Computed values

Compound & Space group & System & Functional & Remark & Formation energy per atom [eV/atom] & expt. \\
\hline
Zr$_{4}$PbC$_{2}$Se & No. 187 & - & r2SCAN+SOC & doubtful: it includes the strain energy of another functional's geometry & -1.1 & - \\
Pt$_{3}$Cu$_{4}$ & No. 160 & - & DFT (r2SCAN) & - & -0.1 & - \\
Rh$_{6}$CoPt & No. 65 & - & hybrid DFT (HSE06) & doubtful & -0.1 & - \\
Ni$_{2}$CuS$_{6}$ & No. 12 & - & rVV10 & - & -0.3 & - \\
Y$_{6}$SiC$_{2}$I$_{6}$ & No. 12 & - & r2SCAN+D3(BJ) & - & -1.4 & - \\
Pt5Al7 & Amm2 & - & SG4 & - & -0.7 & - \\
Cs$_{2}$Cu$_{2}$HfTe$_{4}$ & No. 21 & - & DFT (PBEsol) & - & -0.7 & - \\
Sn$_{6}$Se$_{5}$ & No. 12 & - & DFT (PBEsol) & - & -0.3 & - \\
Sn$_{2}$TiS$_{3}$Te$_{3}$ & No. 156 & - & r2SCAN+rVV10 & - & -0.6 & - \\
ZrFe$_{2}$Sb & No. 194 & - & PET-OMat-S (machine-learned potential) & not the ground state & -0.2 & - \\
Ir$_{4}$Rh$_{5}$Ni & No. 123 & - & SevenNet-0 (machine-learned potential) & - & 0.0 & - \\
Al$_{5}$PtCo$_{2}$ & No. 139 & - & rev-vdW-DF2 & - & -0.6 & - \\
84R-SiC & No. 160 & - & PBEsol+D3(BJ) & doubtful: it includes the strain energy of another functional's geometry & -0.3 & SiC (cubic, beta, F-43m): formation enthalpy -65.3 kJ/mol, or -0.338 eV/atom (298.15 K) \\
RuNi$_{7}$Ge$_{4}$ & No. 164 & - & hybrid DFT (HSE06) & - & -0.3 & - \\
Ag$_{5}$SnSb & No. 123 & - & optPBE-vdW & - & 0.1 & - \\
Ta7Co & Im-3m & - & hybrid DFT (HSE06) & - & 0.1 & - \\
TaFeAs & No. 189 & - & DFT (r2SCAN) & doubtful: it relaxed to a cell whose proportions differ from the given one's by over 8% & -0.2 & - \\
NaHSe & No. 11 & - & hybrid DFT (HSE06) & - & -0.7 & NaHSe (II, R-3m): formation enthalpy -116.3 kJ/mol \\
Au$_{4}$ZrS$_{4}$ & No. 121 & - & DFT (LDA) & doubtful: it includes the strain energy of another functional's geometry & -0.4 & - \\
YS$_{2}$ & No. 136 & - & DFT (r2SCAN) & - & -1.6 & - \\
NiSi$_{2}$ & No. 58 & - & DFT (LDA) & - & -0.3 & NiSi2 (Fm-3m): formation enthalpy -94.2 kJ/mol (298 K) \\
BaPt4O8 & R-3m & - & hybrid DFT (HSE06) & doubtful: it includes the strain energy of another functional's geometry & -0.7 & - \\
Sn$_{4}$CdTe$_{5}$ & No. 187 & - & PET-MAD-S 1.6 (machine-learned potential) & - & -0.2 & - \\
Au$_{4}$Li$_{4}$Ge & No. 139 & - & hybrid DFT (HSE06) & - & -0.3 & - \\
NaAlS$_{2}$ & No. 164 & - & SevenNet-0+D3(BJ) (machine-learned potential) & - & -1.3 & - \\
ordered Ga$_{0.4}$Al$_{0.6}$P & No. 8 & - & hybrid DFT (HSE06) & - & -0.6 & - \\
Sc4SiGe3 & P-1 & P-1 order with 50% unlike pairs & DFT (LDA) & doubtful: it includes the strain energy of another functional's geometry & -0.9 & - \\
VSe & No. 62 & - & PET-OMat-S (machine-learned potential) & - & -0.5 & - \\
HfSn$_{2}$S$_{6}$ & No. 12 & - & vdW-DF & doubtful: it includes the strain energy of another functional's geometry & -0.9 & - \\
PbV$_{2}$O$_{6}$ & No. 162 & - & RPA@r2SCAN & - & -2.1 & PbV2O6 (Pnma): formation enthalpy -1842 kJ/mol (room-temperature solution calorimetry) \\
Li$_{2}$NbVSe$_{4}$ & No. 187 & - & hybrid DFT (HSE06) & doubtful: it includes the strain energy of another functional's geometry & -1.1 & - \\
ordered TiS$_{0.8}$Se$_{1.2}$ & No. 12 & C2/m-type order, 23% pairs of dissimilar atoms & rev-vdW-DF2 & - & -1.3 & - \\